Formula  Symmetry  System  Theory  Remark  Result  experiment
Al1 B3 N2 P2  Pmm2  -  DFT (LDA)  -  computed minimum vertical band gap 1.136 eV  -
GeWO5  I4mm  at 6 GPa  PET-MAD-S 1.6 (machine-learned potential)  -  volume 15.3 Å³/atom  -
BiSeBr  Pnma  on the lattice of BiSBr  rVV10  without LO-TO splitting  highest Γ-point phonon frequency 184 cm⁻¹  BiSeBr (Pnma): highest zone-centre phonon = 180 cm⁻¹ (film, Raman)
WMoO6  -  sheet  DFT-PBEsol  doubtful  IP 7.98 eV  -
As4 Ga5 In1 N2  Pm  -  DFT-PBEsol  -  near-Fermi-level density of states (DOS, window half-width ≈ 0.4 eV) 0.108 states/eV per atom  -
B2 Fe1 Mn1  P21/m  -  DFT-PBEsol  -  near-Fermi-level density of states (DOS, window half-width ≈ 0.2 eV) 0.519 states/eV per atom; electron spin polarization in an energy window around E_F -52.93 %; maximum spin magnetic moment on a single atom 1.679 μ_B  -
Al1 N1 W2  P63/mmc  -  DFT-PBEsol  without LO-TO splitting  highest Γ-point phonon frequency 610 cm⁻¹  -
HgZnSSe  P3m1  -  Stillinger-Weber (force field)  -  lowest zone-center optical phonon frequency (negative if imaginary) 39.06 cm⁻¹  -
As1 Cd2 O6 V1  Cmc21  -  PBE+U  -  maximum spin magnetic moment on a single atom 1.870 μ_B  -
Ge2SiC  P-4m2  +2% biaxial strain in the (100) plane, other dimensions held  DFT-PBEsol  -  near-Fermi-level density of states (DOS, window half-width ≈ 0.2 eV) 0.089 states/eV per atom; strain energy 10.73 meV per atom; ⟨σ_∥⟩ (tension positive) 5.170 GPa  -
Al1 Au1 Se2  -  2D slab  DFT-PBE  without LO-TO splitting  highest Γ-point phonon frequency 394 cm⁻¹  -
Al1 As6 Ga3 In2  Cm  biaxial ε_∥ = +1%, (001) plane  DFT-PBEsol  -  lattice parameter along the a axis 15.39 angstrom; lattice parameter b 4.132 angstrom; cell parameter along the c axis 9.712 angstrom; density 5.122 g/cm^3; mean nearest-neighbour distance 2.487 angstrom; smallest first-neighbour distance of indium 2.585 angstrom  -